Computed values

## TiMnCoSn (space group F-43m)
DFT (r2SCAN) results
remark: without LO-TO splitting
highest phonon wavenumber at q = 0 (without LO–TO splitting): 229 1/cm

## AuSb2F12 (space group P-1, #2)
r2SCAN+rVV10 results
remark: without LO-TO splitting
highest phonon wavenumber at q = 0 (without LO–TO splitting): 700 1/cm

## LaAgTa2O7 (space group I-4m2, #119)
DFT (r2SCAN) results
remark: without LO-TO splitting
highest phonon wavenumber at q = 0 (without LO–TO splitting): 906 1/cm

## WPO5 (space group P2_12_12_1, #19)
r2SCAN+U results
remark: without LO-TO splitting
highest phonon wavenumber at q = 0 (without LO–TO splitting): 1261 1/cm

## BaSrNF (space group R3m, #160)
DFT (r2SCAN) results
remark: without LO-TO splitting
highest phonon wavenumber at q = 0 (without LO–TO splitting): 439 1/cm

## NiTa2O6 (space group P42/mnm)
r2SCAN+U results
remark: without LO-TO splitting
highest phonon wavenumber at q = 0 (without LO–TO splitting): 886 1/cm

## BaGaB4O8(OH)·H2O (space group P-1, #2)
DFT (r2SCAN) results
remark: has imaginary modes; without LO-TO splitting
highest phonon wavenumber at q = 0 (without LO–TO splitting): 3789 1/cm

## iron(II) titanate (space group P1, #1)
r2SCAN+U results
remark: without LO-TO splitting
highest phonon wavenumber at q = 0 (without LO–TO splitting): 688 1/cm
expt.: FeTiO3 (ilmenite, R-3): highest zone-centre phonon = 681.7 cm⁻¹ (300 K, Raman spectroscopy)

## SrP8N14 (space group Cmcm, #63)
DFT (r2SCAN) results
remark: without LO-TO splitting
highest phonon wavenumber at q = 0 (without LO–TO splitting): 1580 1/cm

## Dy2W3O12 (space group C2/c)
DFT (r2SCAN) results
remark: without LO-TO splitting
highest phonon wavenumber at q = 0 (without LO–TO splitting): 957 1/cm

## Sr5Bi2OS (space group P4/mmm)
r2SCAN+rVV10 results
remark: has imaginary modes; without LO-TO splitting
highest phonon wavenumber at q = 0 (without LO–TO splitting): 327 1/cm

## Y3Pt2Ga9 (space group Immm, #71)
DFT (r2SCAN) results
remark: has imaginary modes; without LO-TO splitting
highest phonon wavenumber at q = 0 (without LO–TO splitting): 243 1/cm

## BaAg2SnSe2S2 (space group C2, #5)
r2SCAN+rVV10 results
remark: without LO-TO splitting
highest phonon wavenumber at q = 0 (without LO–TO splitting): 346 1/cm

## InCrF5 (space group Immm, #71)
r2SCAN+U results
remark: has imaginary modes; without LO-TO splitting
highest phonon wavenumber at q = 0 (without LO–TO splitting): 661 1/cm

## Mg3HgTe4 (space group P-43m, #215)
r2SCAN+rVV10 results
remark: without LO-TO splitting
highest phonon wavenumber at q = 0 (without LO–TO splitting): 271 1/cm

## Ag2HgSnSe3S (space group Cm, #8)
r2SCAN+rVV10 results
remark: has imaginary modes; without LO-TO splitting
highest phonon wavenumber at q = 0 (without LO–TO splitting): 323 1/cm

## Ba2HBr2F (space group P-4m2, #115)
r2SCAN+rVV10 results
remark: without LO-TO splitting
highest phonon wavenumber at q = 0 (without LO–TO splitting): 831 1/cm

## Pb2GdAl3O8 (space group Pn-3m, #224)
DFT (r2SCAN) results
remark: has imaginary modes; without LO-TO splitting
highest phonon wavenumber at q = 0 (without LO–TO splitting): 992 1/cm

## Cu2Pt(NH3)2(CN)6 (space group P-3m1, #164)
r2SCAN+rVV10 results
remark: without LO-TO splitting
highest phonon wavenumber at q = 0 (without LO–TO splitting): 3561 1/cm

## mercury(II) hydroxide fluoride (space group P2_12_12_1, #19)
DFT (r2SCAN) results
remark: without LO-TO splitting
highest phonon wavenumber at q = 0 (without LO–TO splitting): 2816 1/cm

## BiTaO4 (space group Pnc2)
DFT (r2SCAN) results
remark: without LO-TO splitting
highest phonon wavenumber at q = 0 (without LO–TO splitting): 819 1/cm

## ZnAu2O4 (space group I4_1/a, #88)
DFT (r2SCAN) results
remark: without LO-TO splitting
highest phonon wavenumber at q = 0 (without LO–TO splitting): 622 1/cm

## LiMoRuGa (space group F-43m, #216)
DFT (r2SCAN) results
remark: without LO-TO splitting
highest phonon wavenumber at q = 0 (without LO–TO splitting): 452 1/cm

## rock-salt indium monoselenide
DFT (r2SCAN) results
remark: has imaginary modes; without LO-TO splitting
highest phonon wavenumber at q = 0 (without LO–TO splitting): 91 1/cm
expt.: InSe (gamma (layered), R3m): highest zone-centre phonon = 227 cm⁻¹ (Raman)

## orthorhombic dimanganese boride
DFT (r2SCAN) results
remark: without LO-TO splitting
highest phonon wavenumber at q = 0 (without LO–TO splitting): 634 1/cm

## Ag3Bi3TiSe8 (space group R-3m, #166)
r2SCAN+rVV10 results
remark: without LO-TO splitting
highest phonon wavenumber at q = 0 (without LO–TO splitting): 205 1/cm

## 1T-Gd2CCl2 (space group P-3m1, #164)
r2SCAN+rVV10 results
remark: without LO-TO splitting
highest phonon wavenumber at q = 0 (without LO–TO splitting): 511 1/cm

## SnMoF5 (space group C2/c, #15)
r2SCAN+U results
remark: has imaginary modes; without LO-TO splitting
highest phonon wavenumber at q = 0 (without LO–TO splitting): 567 1/cm

## KLaP2S6 (space group P2_1/c, #14)
DFT (r2SCAN) results
remark: without LO-TO splitting
highest phonon wavenumber at q = 0 (without LO–TO splitting): 643 1/cm

## calcium zirconate (space group R3c, #161)
DFT (r2SCAN) results
remark: without LO-TO splitting
highest phonon wavenumber at q = 0 (without LO–TO splitting): 769 1/cm

## graftonite ferrous phosphate (space group P2_1/c, #14)
r2SCAN+U results
remark: without LO-TO splitting
highest phonon wavenumber at q = 0 (without LO–TO splitting): 1147 1/cm

## Ca2BiTaO6 (space group Cmc21)
DFT (r2SCAN) results
remark: without LO-TO splitting
highest phonon wavenumber at q = 0 (without LO–TO splitting): 865 1/cm